Simulation summary

Within PBE+D3(BJ), HfZrTiS6 in P3m1 is found to have a calculated smallest direct gap of 0.363 eV. In the lab, unstrained Si3N4 (P63/m) shows an electronic permittivity of 4. beta-Si3N4 in #176 (+1.6% biaxial strain in the (11-20) plane, other dimensions held) was studied in DFT-PBEsol, where its minimum optical phonon frequency ω_min at the Γ point (imaginary modes negative) equals 176.0 cm-1 and its average high-frequency dielectric constant equals 4.370. Within AM05, Mg2Ge2N3Cl3 in R3 (+3.6% biaxial strain in the (10-10) plane) (remark: doubtful) is found to have a directionally averaged hole effective mass (harmonic mean) of 0.937 m_0. KAgSiF6 in #216 was studied in PBE+D3(BJ), where its Voigt–Reuss–Hill shear modulus equals 13.88 GPa, its Young's modulus E in the Hill approximation equals 37.97 GPa, its second-order elastic constant C11 equals 83.05 GPa, its second-order elastic constant C12 equals 30.52 GPa and its second-order elastic constant C44 equals 8.79 GPa. Within PBE+SOC, Zr2S3Se in P3m1 (remark: doubtful: the gap is so narrow that the bands may be inverted) is found to have a m_e* of 0.55 m_0. AgO in #131 was studied in DFT (LDA) (remark: without LO-TO splitting), where its highest Γ-point phonon frequency equals 506 cm-1. Within DFT-PBE, ordered Ge0.5Sn0.5O2 in #115 is found to have a calculated smallest direct gap of 0.469 eV. Within DFT-r2SCAN, a two-dimensional crystal of CaCdCl4 (-1.5% uniaxial strain in its plane, at right angles to a shortest lattice vector) is found to have a CBM depth below vacuum of 3.73 eV.